compound & space group & system & theory & volume [Å³/atom] & observed \\
\hline
ordered Mg$_{0.5}$Cd$_{0.5}$S & R-3m, rhombohedral & - & PBEsol & 24 & - \\
GaMoO$_{4}$F & P4/nmm, tetragonal & pressure: 12 GPa & HSE06 & 12 & - \\
KLi$_{2}$Sb & Pmmn, orthorhombic & - & HSE06 & 27 & - \\
Sc$_{2}$ZrPt$_{3}$ & Immm, orthorhombic & - & BEEF-vdW & 19 & - \\
Co$_{2}$NiCu$_{3}$Sn$_{6}$ & R-3, rhombohedral & - & MACE-MPA-0 (machine-learned potential) & 18 & - \\
FrRbAg$_{2}$Te$_{2}$ & P-3m1, trigonal & - & r2SCAN & 37 & - \\
Na3F2Cl & P-3m1 & - & HSE06 & 16 & - \\
B-V$_{2}$O$_{5}$ & C2/c, monoclinic & - & r2SCAN+D3(BJ) & 10 & V2O5 (Pmmn): volume 12.91 Å³/atom (diffraction) \\
CuAlSn$_{2}$O$_{6}$ & R3, rhombohedral & pressure: 16 GPa & LDA & 10 & - \\
Ga$_{3}$NAs$_{2}$ & I-4m2, tetragonal & - & PET-OMat-S+D3(BJ) (machine-learned potential) & 19 & - \\
ordered GeS$_{0.4}$Se$_{0.4}$Te$_{0.2}$ & R3m, rhombohedral & - & PET-OMat-S (machine-learned potential) & 24 & - \\
BaGaSi & P-6m2 & - & rev-vdW-DF2 & 27 & - \\
In$_{3}$AlN$_{3}$Sb & R3m, rhombohedral & - & PBEsol & 18 & - \\
ordered Ag$_{2}$Si$_{0.5}$Ge$_{0.5}$S$_{3}$ & Cm, monoclinic & - & PET-MAD-S 1.6 (machine-learned potential) & 22 & - \\
BeO & P6$_{3}$/m, hexagonal & - & SG4 & 8 & BeO (P63mc): volume 6.90 Å³/atom (diffraction) \\
ordered W$_{0.5}$Mo$_{0.5}$S$_{0.5}$Se$_{1.5}$ & P3m1, trigonal & - & r2SCAN+D3(BJ) & 20 & - \\
ordered Sr$_{2}$Zn$_{0.5}$Cd$_{0.5}$Bi$_{2}$ & Cm, monoclinic & biaxial ε$_{∥}$ = +3.6%, (001) plane & PBEsol & 34 & - \\
HfIn$_{3}$N$_{4}$ & Pm-3m, cubic & biaxial ε$_{∥}$ = +0.8%, (110) plane & GFN1-xTB (tight binding) & 15 & - \\
CsK$_{2}$TlCl$_{4}$ & P2/m, monoclinic & biaxial ε$_{∥}$ = +1.6%, (001) plane & HSE06 & 36 & - \\
HfCrSi$_{2}$C$_{4}$ & P3m1, trigonal & - & r2SCAN & 12 & - \\
In$_{4}$P$_{2}$BiSb & P-4m2, tetragonal & - & AM05 & 31 & - \\
PbHg3Te4 & P-43m & - & PET-MAD-S 1.6 (machine-learned potential) & 38 & - \\
TaMo$_{5}$ & P2/m, monoclinic & - & HSE03 & 16 & - \\
ordered In$_{0.125}$Ga$_{0.625}$Al$_{0.25}$As & R3m, rhombohedral & - & r2SCAN & 23 & - \\
OsPdAs & F-43m & - & r2SCAN-L & 16 & - \\
Ge3As4 & I-43d & - & PET-OMat-S (machine-learned potential) & 24 & - \\
Hf$_{2}$VC & P6$_{3}$/mmc, hexagonal & - & PET-OMat-S (machine-learned potential) & 16 & - \\
PdGeSi & I4mm, tetragonal & - & vdW-DF-cx & 16 & - \\
2H-MoTe2 & P63/mmc & -1% biaxial strain in the (0001) plane & rev-vdW-DF2 & 25 & unstrained MoTe2 (P63/mmc): volume 24.96 Å³/atom (diffraction) \\
A15 V3Sb & Pm-3n & - & r2SCAN & 15 & volume 15.07 Å³/atom (diffraction) \\
Ba2HgTe2F2 & P-4m2 & - & PBEsol+D3 & 27 & - \\
ordered Ca$_{3}$Mg$_{0.5}$Cd$_{1.5}$In$_{0.5}$Ga$_{0.5}$ & I4mm, tetragonal & - & LDA & 26 & - \\